DFT results

BaMgAu4Ga2 in R-3m
functional: r2SCAN
DOS at the Fermi level (SOC included): 0.41 per eV per atom

Pb2SnGeS5 in Cmc21
functional: r²SCAN+rVV10
S 3p contribution to N(E_F) in states per eV per S atom: 0.039

MgNi5Al6 in Cmmm
functional: r2SCAN
mean imaginary part of the interband dielectric function from 800 to 2500 nm: 22

Ti3Nb3Sb2 in Pmm2
functional: r2SCAN
single-crystal elastic constant C11: 235 GPa
single-crystal elastic constant C12: 94.3 GPa
single-crystal elastic constant C13: 106 GPa
single-crystal elastic constant C22: 226 GPa
single-crystal elastic constant C23: 113 GPa
single-crystal elastic constant C33: 234 GPa

EuCd2As2 in P-3m1
functional: r²SCAN+rVV10
bulk modulus K: 57 GPa
measured: bulk modulus = 60 GPa (powder, room-temperature synchrotron XRD in neon to 34.6 GPa)

Ag2CuAlF6 in C2/m
functional: r2SCAN
average Bader volume of Ag: 18.0 Å^3
average Bader volume of Cu: 13.7 Å^3
average Bader volume of Al: 3.0 Å^3
average Bader volume of F: 13.0 Å^3

LaPt4ZnAl2 in R-3m
functional: r2SCAN
lightness (L*): 85
CIELAB a*: -2
b*: 12
CIELAB chroma: 12

LaPd2B2C in I4/mmm
functional: r2SCAN
dip position in the reflection spectrum: 690 nm
reflectivity at the bottom of the spectral dip: 33 %